Calculated properties

Ca<sub>3</sub>CdF<sub>8</sub> (Pm-3m) / DFT-LDA / volume 12.5 Å³/atom
2H-copper(I) aluminate (P6<sub>3</sub>/mmc), at a pressure of 4 GPa / DFT (PBEsol) / volume 9.7 Å³/atom; vs experimental value: CuAlO2 (P63/mmc) at ambient pressure: volume = 9.99 Å³/atom (diffraction)
argon (Ar) (P6<sub>3</sub>/mmc), at a pressure of 3 GPa / r2SCAN+D3(BJ) / volume 27.2 Å³/atom
TaWMo<sub>2</sub>S<sub>8</sub> (P3m1) / GFN1-xTB (tight binding) (remark: doubtful: it relaxed to a cell whose proportions differ from the given one's by over 8%) / volume 17.3 Å³/atom
lithium fluoride (LiF) (Fm-3m), biaxially strained by +0.8% in the (110) plane / PET-OMat-S (machine-learned potential) / volume 8.5 Å³/atom; vs experimental value: unstrained LiF (Fm-3m): volume = 8.17 Å³/atom (diffraction)
Sr<sub>2</sub>MnSnO<sub>6</sub> (I4/m), biaxially strained by +2.4% in the (001) plane / HSE06 hybrid DFT / volume 12.4 Å³/atom
PbZn<sub>3</sub>Se<sub>2</sub>Te<sub>2</sub> (Amm2) / vdW-DF3-opt1 / volume 27.7 Å³/atom
Sr<sub>2</sub>CuInO<sub>3</sub>S (P4/nmm), biaxially strained by -0.8% in the (001) plane / r2SCAN meta-GGA / volume 16.1 Å³/atom